First-principles data

We ran r2SCAN+rVV10 on Ca5Au2Cd in I4/mcm and found that its calculated band gap is 0.00 eV.

We ran r2SCAN+rVV10 on Tl2Ba3I8 in C2 and found that its crystal density is 5.45 g cm⁻³ and its cohesive energy is 3.41 eV per atom.

When SrPt in Cmcm is calculated with r2SCAN+rVV10, the average volume per atom is 25.9 A^3/atom.

When ReO3 in Cmcm is calculated with r²SCAN, the ρ(300 K) is 23.6 micro-ohm cm. When ReO3 (Pm-3m) is measured, the resistivity is 9.2 μΩ cm (295 K).

We ran r2SCAN+rVV10 on Ag2ZnCl6 in C2 and found that its E_form is -0.83 eV per atom.

When LiI·H2O in Pmm2 is calculated with vdW-DF3-opt2, the magnetic moment per atom is 0.00 μB/atom.

When Sr2La2Sb3 in I213 is calculated with r²SCAN, the ferromagnetic stabilization energy relative to the lowest competing magnetic order is 16 meV per magnetic atom.

When alpha-W2C in P-3m1 is calculated with r²SCAN, the average volume per atom is 12.5 A^3/atom.

We ran r2SCAN+rVV10, for one domain at 0 K on Zn3PI3 in Pm and found that its magnitude of the longitudinal piezoelectric coefficient d33 along c is 6.6 pC/N.

When Re2BeAlSi2 in P4mm is calculated with time-dependent LDA, the energy of the dominant peak in the electron energy-loss spectrum from time-dependent DFT is 22.0 eV.

We ran r²SCAN on Zn7Au2S8 in F-43m and found that its calculated band gap is 0.43 eV.

When ScRh2Tl in Fm-3m is calculated with r²SCAN, the magnetic moment per atom is 0.00 μB/atom.

When Rb2Ba2Pt in R-3m is calculated with r2SCAN+rVV10, the average volume per atom is 59.3 A^3/atom.

When Ca3Pd4Ge4 in I-43m is calculated with r²SCAN, the average volume per atom is 20.7 A^3/atom.

We ran r2SCAN+rVV10 on Sr3Hg6Cd5Te2 in R-3m and found that its E_form is -0.61 eV per atom.

When monoclinic AlNbO4 is calculated with GGA-PBEsol, the E_form is -2.90 eV per atom.